DFT results

crystal, space group, case, method, remark, result, observed
MoNiP2, P-3m1, -1.6% equibiaxial strain in (0001), MACE-MPA-0 (machine-learned potential), -, V/N 13 Å^3/atom, -
BaSc2SnO6, R32, -, rigid-ion Morse (force field), without LO-TO splitting, highest phonon wavenumber at q = 0 (without LO–TO splitting) 847 cm⁻¹, -
ordered W0.5Mo0.5S1.5Te0.5, P3m1, -, DFT-LDA, -, calculated minimum direct band gap 0.876 eV, -
ordered W0.75Mo0.25S0.5Se1.5, Pm, under uniaxial strain of +1.5% in the [010] direction, optB88-vdW, -, V/N 21 Å^3/atom, -
Ga6AlAs7, R3m, under uniaxial strain of +3% in the [1-100] direction, DFT (PBEsol), -, harmonic mean of the directional hole effective masses 0.062 m₀; strain energy 6.762 meV/atom; longitudinal stress in uniaxial tension (+) or compression (−) 3.254 GPa, -
ordered Ga0.5Al0.5As, P3m1, "biaxially strained by +2% in the (0001) plane, cell otherwise fixed", GFN1-xTB (tight binding), -, strain energy 8.054 meV/atom; mean in-plane stress σ∥ (positive = tensile) 2.609 GPa, -
SnSSe, -, sheet, HSEsol, doubtful, ionization energy 6.5 eV, -
Sc2MnS4Cl2, I4/mmm, strained +1.5% in shear between [110] and [001], DFT-LDA, -, calculated band gap 0.0 eV, -
MnSbSe2I, C2/m, -, DFT (PBE), -, V/N 28 Å^3/atom, "volume = 27.15 Å³/atom (153 K, diffraction)"
Nb2VN3, Cm, +1% uniaxial strain along [001], CHGNet 0.3.0 (machine-learned potential), -, V/N 10 Å^3/atom, -
Ca3HfCAs2, P-6m2, -, PW91, doubtful: it includes the strain energy of another functional's geometry, formation enthalpy -0.5 eV/atom, -
CaPbTi2O5Te, Amm2, -, DFT (PBE), without LO-TO splitting, highest phonon wavenumber at q = 0 (without LO–TO splitting) 793 cm⁻¹, -
CdPbSSe, P3m1, -, DFT (PBE), -, formation enthalpy -0.5 eV/atom, -
ZnTe, F-43m, -, PET-MAD-S 1.6 (machine-learned potential), without LO-TO splitting, highest phonon wavenumber at q = 0 (without LO–TO splitting) 179 cm⁻¹, "highest zone-centre phonon = 177 cm⁻¹ (zinc blende, single crystal, 300 K, off-resonance Raman)"
SnC2O6, C222, -, DFT (PBEsol), -, lowest optical-branch frequency at the BZ center (negative for an imaginary mode) -269.8 cm⁻¹, -
MnSnNBi, P3m1, -, r2SCAN meta-GGA, not the ground state, density of states within about 0.2 eV of the Fermi energy 0.363 states/eV per atom; avg. Fermi velocity vF 5.496 10⁵ m/s; spin polarization ratio near the Fermi energy 6.49 %; maximum local spin moment 4.071 Bohr magnetons, -
spinel zinc aluminum selenide, -, -, PET-OMAD-S (machine-learned potential), without LO-TO splitting, highest phonon wavenumber at q = 0 (without LO–TO splitting) 374 cm⁻¹, -
Ta2Nb2TiMoN6, P-6, -, r2SCAN meta-GGA, -, V/N 11 Å^3/atom, -
In2GaAl3N6, Cm, under uniaxial strain of -1.2% in the [100] direction, DFT (PBEsol), -, unit-cell edge length a 11.86 Å; b 3.255 Å; c-axis lattice parameter 7.757 Å; theoretical density 5.319 g/cm³; mean distance to the closest neighbouring atom 1.937 Å; shortest bond length from N to its first coordination sphere 1.887 Å, -
Ni3Cu3Sn2, R3m, 3 GPa, r2SCAN meta-GGA, -, V/N 13 Å^3/atom, -
Pt3Au, Pm-3m, -, PET-OMat-S (machine-learned potential), -, longitudinal sound velocity vl (polycrystalline) 3.564 km s⁻¹; transverse wave speed cT in a polycrystalline solid 1.383 km s⁻¹; θD from the mean sound velocity 184.7 K, -
yellow-phase caesium lead triiodide, -, -, PBE0@PBE, -, calculated minimum direct band gap 3.890 eV, -
MgZn2S2Se, Imm2, in the CdZn2S2Se lattice, GLLB-SC, -, calculated band gap 3.6 eV, -
alpha-quartz SiO2, P3221, -, DFT (PBEsol), -, formation enthalpy -2.9 eV/atom, "formation enthalpy = -910.7 kJ/mol (alpha quartz, single crystal, 298.15 K)"
ordered SnSe0.5Te1.5, P3m1, -, DFT-LDA, -, density of states within about 0.2 eV of the Fermi energy 0.525 states/eV per atom, -
Pt3Se4S2, -, sheet, SCAN, -, ionization energy 6.2 eV, -
Mg2ZnO3, P-3m1, under uniaxial strain of -0.8% in the [0001] direction, r2SCAN meta-GGA, -, unit-cell edge length a 2.996 Å; c-axis lattice parameter 7.247 Å; theoretical density 4.774 g/cm³; mean distance to the closest neighbouring atom 2.101 Å; shortest bond length from O to its first coordination sphere 2.092 Å; longest O bond length in the first coordination shell 2.131 Å, -
CdInGaSe4, P222, -, r2SCAN+rVV10, -, calculated minimum direct band gap 1.289 eV, -
m-lanthanum orthoniobate, -, +3% equibiaxial strain in (001), DFT (PBEsol), -, calculated band gap 4.0 eV, "LaNbO4 (C2/c): optical gap = 4.35 eV (from a fit that allows for excitons, at an unstated temperature, by diffuse reflectance, on a powder)"
La4TeS3O4, Cm, "+1% biaxial strain in the (100) plane, other dimensions held", DFT (PBE), -, mean distance to the closest neighbouring atom 2.363 Å; shortest bond length from S to its first coordination sphere 2.146 Å; longest S bond length in the first coordination shell 2.451 Å, -
ordered CdS0.5Se0.5, P-4m2, +1.5% equibiaxial strain in (001), PET-OMat-S (machine-learned potential), -, strain energy 1.700 meV/atom; mean in-plane stress σ∥ (positive = tensile) 0.643 GPa, -
In2GaP2As, Cm, -, PET-OMat-S (machine-learned potential), -, shear modulus (VRH average) 32.10 GPa; aggregate Young's modulus Y (VRH) 81.19 GPa; νH 0.265; HV (empirical estimate) 4.847 GPa; longitudinal sound velocity vl (polycrystalline) 4.608 km s⁻¹; transverse wave speed cT in a polycrystalline solid 2.607 km s⁻¹, -